Calculated properties

MgPb3S4 in C2/m by r²SCAN -> m_e* 0.27 m0
CaO6Y2Zr in R3, strained +6.75% in shear between [0001] and [11-20] by HSE (remark: doubtful) -> m_e* 0.59 m0
Bi6GeTe10 in R-3m by r2SCAN+D3(BJ) -> m_e* 0.14 m0
CaSe3Zr in Pnma by r²SCAN -> m_e* 0.55 m0
wurtzite AlAs in P63mc by PBEsol+D3 -> m_e* 0.29 m0; vs measured: AlAs (F-43m): electron mass 0.35 m_e (density-of-states, approximate)
CSe2 in P42/mnm by TASK (remark: doubtful) -> m_e* 1.59 m0
CaIn2O4 in I4/mmm by LDA -> m_e* 0.20 m0
IO6ScSi in P312 by MS-B86bl -> m_e* 0.76 m0
C4H9NO4Se in Pc by r2SCAN+D3(BJ) -> m_e* 2.62 m0
Pb2SSe3Sn2 in P3m1, 4.5 GPa by r²SCAN (remark: doubtful) -> m_e* 0.19 m0
Cl5GaH2 in P1 by LDA -> m_e* 0.93 m0
O6Si2Ti in C2 by rSCAN (remark: doubtful) -> m_e* 6.48 m0
As2Ba6K3O3Sb in C2/m by HSE -> m_e* 0.22 m0
Al3As2In3P4 in P3m1 by GGA-PBEsol -> m_e* 0.10 m0
β-GaS, uniaxial strain ∥ [11-20]: +1.5%, transverse dimensions constant by rev-vdW-DF2 -> m_e* 0.18 m0
Bi2O2Se in I4/mmm, uniaxial strain ∥ [100]: +1.5%, transverse dimensions constant by LAK (remark: doubtful: the result may have an error that comes from the set-up or the analysis) -> m_e* 0.19 m0; vs measured: unstrained Bi2O2Se (tetragonal anti-ThCr2Si2 type, I4/mmm): electron mass 0.17 m_e (single crystal, in the basal plane, Shubnikov-de Haas)
N8SnZr5 in F-43m by rev-vdW-DF2 -> m_e* 0.50 m0
MoSe6W2 in P-6m2, 1.5 GPa by GFN1-xTB (tight binding) -> m_e* 0.78 m0
BaCsP in P4/nmm by GGA-PBEsol -> m_e* 0.31 m0
Rb2SiH6 in Fm-3m, -1% biaxial strain in the (111) plane by r²SCAN -> m_e* 0.45 m0
C6H6N2O2Te in P-1 by r2SCAN+D3(BJ) -> m_e* 2.14 m0
tetragonal O3W in P4/ncc, uniaxial [001] strain of +1.5% by LDA (remark: doubtful) -> m_e* 0.26 m0; vs measured: unstrained O3W (P21/c): electron mass 0.9 m_e (298 K, approximate value)
FNbO3Tl2 in I4mm by LAK (remark: doubtful) -> m_e* 0.51 m0
reidite (O4SiZr) in I41/a, (110) biaxial strain, ε = +0.75% by r²SCAN (remark: doubtful) -> m_e* 3.88 m0
Hg2PbSeTe2 in Cm by r²SCAN -> m_e* 0.19 m0
YSc2Al2N5 in C2/m by GGA-PBEsol (remark: doubtful) -> m_e* 0.36 m0
AcFeH6Na in P3m1 by HSE -> m_e* 0.98 m0
NiO6SeSr in P312 by MS1 -> m_e* 2.13 m0
C5H3BrN2Se2 in P1, 4 GPa by optB88-vdW -> m_e* 0.86 m0
AgGaHg2S2Se2 in Cm by LMBJ -> m_e* 0.18 m0
C7H5N in Pc by rVV10 -> m_e* 2.20 m0
C2H8IN in C2/m by LDA -> m_e* 0.79 m0